Computed values

## rhombohedral InBaGeH (space group #166)
r²SCAN+rVV10 results
V/N: 25.4 Å³ per atom

## CaAlSiN3 (space group Cc)
r²SCAN results
V/N: 11.7 Å³ per atom

## orthorhombic NbZr11K2Te8 (space group #51)
r²SCAN results
V/N: 28.7 Å³ per atom

## tetragonal Rh3NiAs2 (space group #115)
r²SCAN results
V/N: 13.9 Å³ per atom

## Ti2CuCd (space group P4mm)
r²SCAN results
V/N: 16.4 Å³ per atom

## LaNiIn2 (space group Cmcm)
r²SCAN results
V/N: 22.7 Å³ per atom

## tetragonal SnCdCu2Te4 (space group #121)
HSE06+D3 results
V/N: 28.9 Å³ per atom

## trigonal AcCsO2 (space group #164)
r²SCAN+rVV10 results
V/N: 23.4 Å³ per atom

## LaRhGe (space group P4/nmm)
r²SCAN results
V/N: 22.0 Å³ per atom

## Heusler SnNi2Sc
r²SCAN results
V/N: 15.0 Å³ per atom
lab value: volume 15.10 Å³/atom (diffraction)

## Gd3O4Br (space group P4/mmm)
r²SCAN results
V/N: 17.8 Å³ per atom

## LiScO2 (space group I41/amd)
BEEF-vdW results
V/N: 10.4 Å³ per atom

## orthorhombic Y2O5Se (space group #62)
r²SCAN+rVV10 results
V/N: 14.7 Å³ per atom

## triclinic MoMgO3 (space group #2)
r²SCAN results
V/N: 10.6 Å³ per atom

## monoclinic Cd3HgNa8Cl16 (space group #6)
r²SCAN results
V/N: 24.2 Å³ per atom

## monoclinic HgSeSO7 (space group #4)
r²SCAN results
V/N: 16.2 Å³ per atom

## monoclinic SnLa2Ca2O7 (space group #4)
r²SCAN results
V/N: 14.9 Å³ per atom

## tetragonal Sn2Pt2Cs (space group #139)
GGA-PBE results
V/N: 30.5 Å³ per atom

## RhTeBr (space group P-3m1)
vdW-DF-cx results
V/N: 24.0 Å³ per atom

## monoclinic ThTeIF (space group #11)
r²SCAN+D4 results
V/N: 31.2 Å³ per atom

## monoclinic ThZn2Ge4O12 (space group #12)
r²SCAN results
V/N: 11.1 Å³ per atom

## InTeBr (space group P21/c)
r²SCAN+rVV10 results
V/N: 34.7 Å³ per atom
lab value: volume 34.31 Å³/atom (diffraction)

## rhombohedral ZrInTe2 (space group #160)
r²SCAN+rVV10 results
V/N: 29.1 Å³ per atom

## rhombohedral FeCuBi2O6 (space group #146)
r²SCAN+U results
V/N: 12.1 Å³ per atom